First-principles data

We ran r2SCAN+rVV10 on YbAgSn (P-6m2) and found that its computed band gap is 0.00 eV.
Experimentally, NiSi (Pnma) has a band gap of 0 eV (a metal, no gap). When B20 NiSi (P213) is calculated with HSE06, the computed band gap is 0.00 eV.
We ran r2SCAN on W2Ni21B6 (Fm-3m) and found that its bulk modulus is 269 GPa.
When Zn2TeSe (I-42d) is calculated with r2SCAN+rVV10, the density is 5.57 g/cm³, the energy above competing phases is 14 meV/atom and the cohesive energy is 2.81 eV/atom.
We ran r2SCAN on Y16VRh15 (Fm-3m) and found that its magnetic moment is 0.00 μB/atom.
We ran r2SCAN+rVV10 on Mg2PtGa (P63/mmc) and found that its bulk modulus is 100 GPa.
When LaTi2N2 (Immm) is calculated with r2SCAN, the formation energy is -1.51 eV/atom.
When Ti5TaC3 (C2/m) is calculated with r2SCAN (remark: 48% if the elements aren't told apart), the share of the equilibrium shape on its main form of face is 25 %.
When the (01-12) surface of ErZr2Fe9 (R-3m) is calculated with r2SCAN, the surface energy is 2.29 J/m2.
When In36OsTe18Se17 (P3m1) is calculated with r2SCAN+rVV10, the magnetic moment is 0.01 μB/atom.
We ran HSE06 on Mg3MoO6 (R-3) and found that its computed least direct gap is 3.96 eV.
When Zr4Zn2S (Fd-3m) is calculated with r2SCAN (remark: the magnetic order is undecided), the magnetic moment is 0.19 μB/atom.
We ran the study of adsorption in HSE06+D4 (starting from r2SCAN's structures) on half-Heusler HfIrSb(110) and found that its adsorption energy of O by HSE06+D4 is -1.14 eV, its adsorption energy of C by HSE06+D4 is 3.34 eV and its adsorption energy of C less that of O by HSE06+D4 is 4.47 eV.
We ran HSE06 on double perovskite Sr2ScTaO6 (P21/c) and found that its computed least direct gap is 5.16 eV and its computed band gap with spin-orbit coupling is 5.06 eV.
We ran r2SCAN on BaZn2As2 (P-3m1) and found that its formation energy is -0.80 eV/atom.
We ran r2SCAN+rVV10 on Nb2Al (P42/mnm) and found that its magnetic moment is 0.00 μB/atom.
When perovskite strontium hafnium sulfide is calculated with r2SCAN (remark: no self-trapped carrier was found), the hole self-trapping energy is 0.00 eV.
We ran r2SCAN+U on Sr4CuFe3O12 (P4/mmm) and found that its shear modulus is 88 GPa and its Young's modulus is 221 GPa.
We ran r2SCAN on Al2SiTe (I-42d) and found that its magnetic moment is 0.00 μB/atom.
When Gd8Al7MoO24 (P-1) is calculated with r2SCAN, the volume is 10.7 Å³/atom.
When a neutral N vacancy in Ta3Zn3N (Fd-3m) is calculated with r2SCAN, the change of the net moment by a vacancy is 0.00 μB.
When LiHoSe2 (R-3m) is calculated with r2SCAN+rVV10, the formation energy is -1.97 eV/atom.
We ran PBEsol ΔSCF, scaled to measurement on BaCaZnS3 (Pnma) and found that its estimated energy of Ce³⁺'s lowest 4f-5d absorption is 2.92 eV.
When ordered Zr0.5Ti0.5Se2 (P2/m) is calculated with optB86b-vdW, the magnetic moment is 0.00 μB/atom.
We ran r2SCAN on Mg2CoGa3 (Cmcm) (remark: the magnetic order is undecided) and found that its magnetic moment is 0.08 μB/atom.
We ran HSE06 on La2Ta2(TeO4)(PO4)4(SO4) (P1) and found that its computed band gap is 4.05 eV.
We ran r2SCAN+rVV10 on ordered MgTe0.75Se0.25 (I-42m) and found that its binding energy of a hydrogen-like donor is 70.7 meV, its orbital radius of a hydrogen-like donor is 14.3 Å and its static permittivity that screens a point charge is 7.1.
We ran a fit to the RPA's screening (on r2SCAN's bands) on BaMgO2 (P3121) and found that its inverse range of the screening is 1.31 Å⁻¹.
When VAl(110) (Cmmm) is calculated with r2SCAN, the work function is 4.14 eV.
When interstitial Mg in zinc-blende CdSe (F-43m) is calculated with the study of a defect (r2SCAN, against HSE06's band edges), the defect's formation energy in mid-gap, under the growth that favours it is 0.04 eV and the interstitial's formation energy in mid-gap, from its element is -1.38 eV.
We ran HSE06, as a correction to r2SCAN+rVV10 on the (110) surface of Cs2HfO3 (Cmcm) and found that its ionisation energy by HSE06 is 4.11 eV and its electron affinity by HSE06 at the most stable face is -1.42 eV.
We ran r2SCAN on LaMnSi2 (Cmcm) and found that its density is 5.29 g/cm³, its energy above competing phases is -2 meV/atom, its cohesive energy is 4.78 eV/atom and its states at Fermi level is 0.38 per eV per atom.